| Formula | Space group | Case | experiment | Functional | Remark | Volume [Å³ per atom] |
|---|---|---|---|---|---|---|
| KRuAlH6 | P312 | - | - | HSE06 | - | 11 |
| NaC (sodium carbide) | Fm-3m | - | NaC (I41/acd): volume 17.13 Å³/atom (diffraction) | PBEsol | - | 16 |
| PtPd5As | P4/mmm | -1.5% biaxial strain in the (001) plane | - | PBEsol | - | 15 |
| Ir3CuAl6 | P3m1 | under biaxial strain of +2% in the (0001) plane | - | MACE-MPA-0 (machine-learned potential) | - | 16 |
| Cu2ZnPbS4 | P-42m | - | - | PET-OMAD-S (machine-learned potential) | - | 20 |
| Ba2SrAl2SnS9 | P-3m1 | - | - | N12 | - | 22 |
| Ca3SiO | Pnma | ε_[100] = -0.75%, uniaxial | unstrained Ca3SiO (Pnma): volume 20.98 Å³/atom (diffraction) | HSE06 | - | 21 |
| PtNi3O6 | R3 | - | - | r2SCAN | not the ground state | 10 |